DFT results

PBEsol+DMFT gives CoGaGe in P4/nmm (-2.4% isotropic strain within the (001) plane) a max. long-lived d moment (PM state) of 0.242 Bohr magnetons, an instantaneous d-shell moment (maximum over sites) of 1.364 Bohr magnetons and a quasiparticle mass enhancement 1/Z of 1.413.
HSE predicts that K$_{2}$Te$_{5}$ in C2/m has an average K-site bond length (10 nearest neighbors) of 3.832 Å.
PET-OMat-S (machine-learned potential) predicts that LaCoGa$_{6}$ in P4/mmm has a shear modulus (VRH average) of 40.59 GPa, a Young's modulus (Voigt–Reuss–Hill average) of 103.8 GPa, a single-crystal elastic constant C11 of 125.7 GPa, a single-crystal elastic constant C12 of 52.78 GPa, a single-crystal elastic constant C13 of 52.45 GPa and a single-crystal elastic constant C33 of 136.3 GPa.
HSE predicts that SrCa3Ir2Ag2N2 in Pmma (remark: doubtful: it includes the strain energy of another functional's geometry) has an energy relative to the ordered Fmmm structure of -5.287 meV/atom.
GGA-PBEsol predicts that ordered CdS0.2Se0.2Te0.6 in Cm (+3% biaxial strain in the (001) plane) has a computed energy band gap of 0.39 eV.
r²SCAN predicts that Ge$_{2}$SeTe in Cm (-1.5% isotropic strain within the (001) plane) has a strain-induced change in total energy of 2.101 meV/atom and a direction-averaged in-plane stress σ$_{ip}$ (positive for tension) of -0.838 GPa.
GGA-PBEsol gives ScTiPd$_{6}$ in P4/mmm ((001) biaxial strain, ε$_{∥}$ = +2%, ε$_{⊥}$ = 0) a computed energy band gap of 0.00 eV.
GGA-PBEsol predicts that Ti$_{4}$AuC$_{2}$As in P$\bar{6}$m2 (+4.5% strain along the [11$\bar{2}$0] axis, no transverse cell relaxation) has a computed energy band gap of 0.00 eV.
GGA-PBEsol gives rhombohedral Al4C3 in R-3m a mean atomic volume of 11.5 Å^3/atom. In experiments on it, the volume is 11.42 Å³/atom (diffraction).
r²SCAN gives Cu$_{3}$Ag$_{3}$Sn$_{2}$Sb$_{2}$ in Pm a cell parameter a of 5.468 Å, a b-axis lattice constant of 4.270 Å, a unit-cell parameter c of 8.465 Å, a calculated density of 8.457 g/cm3, a mean nearest-neighbour (NN) spacing of 2.687 Å and a β angle of the conventional unit cell of 98.61 degrees.
r²SCAN predicts that FeTeCl7 in P1 (at 4 GPa) has a largest local spin magnetic moment μ$_{spin}$ of 3.835 Bohr magnetons.
PET-OMat-S (machine-learned potential) predicts that Tl$_{3}$NaS$_{2}$ in P$\bar{4}$m2 has a frequency of the lowest Γ-point optical mode (negative values denote imaginary frequencies) of -43.27 cm^-1.
PET-OMat-S (machine-learned potential) predicts that wurtzite magnesium telluride in P6$_{3}$mc (sheared by +5.4% between the [1$\bar{1}$00] and [11$\bar{2}$0] axes) has a strain-induced change in total energy of 3.586 meV/atom and a τ$_{shear}$ of 0.638 GPa.
LDA gives SeS (selenium monosulfide) in P1 (+3% isotropic strain within the (001) plane) (remark: doubtful) a m$_{h}$* (harmonic average over directions) of 0.968 m0.
vdW-DF-cx predicts that LaIn2O4 in Cmcm (remark: doubtful: it includes the strain energy of another functional's geometry) has an E$_{form}$ of -2.17 eV per atom.
r²SCAN gives Sc2In2Al3N7 in Cm (-0.8% uniaxial strain along [010]) a maximum first-shell Sc–neighbour separation r$_{max}$ of 2.324 Å and a mean transverse normal strain of 0.260 %.
LDA predicts that HfTiS$_{2}$Se$_{2}$ in P$\bar{3}$m1 has a DOS within ~0.2 eV of E$_{F}$ of 0.243 states/eV per atom.
vdW-DF2 gives Cr$_{2}$Rh$_{2}$CoNi in Pm a DOS within ~0.2 eV of E$_{F}$ of 1.324 states/eV per atom.
SevenNet-0 (machine-learned potential) predicts that FeRhPtNi in Pmmm has an E$_{form}$ of -0.12 eV per atom.
PBEsol+DMFT gives CoPt4Zn in P4/mmm a max. long-lived d moment (PM state) of 1.431 Bohr magnetons, an instantaneous d-shell moment (maximum over sites) of 1.838 Bohr magnetons and a quasiparticle mass enhancement 1/Z of 2.436.
r²SCAN predicts that KAlSeS in P1 has a m$_{h}$* (harmonic average over directions) of 1.554 m0 and an energy relative to the ordered C2 structure of -1.803 meV/atom.
r²SCAN gives FeRhPd$_{2}$ in P4/mmm (moments aligned in the same direction) a mean atomic volume of 14.1 Å^3/atom.
vdW-DF2 predicts that Mg3Y2Co2 in C2/m has a DOS within ~0.2 eV of E$_{F}$ of 0.827 states/eV per atom.
GGA-PBEsol gives ZrIr7 in Fm-3m (-2% uniaxial strain along [110]) a mean atomic volume of 14.5 Å^3/atom.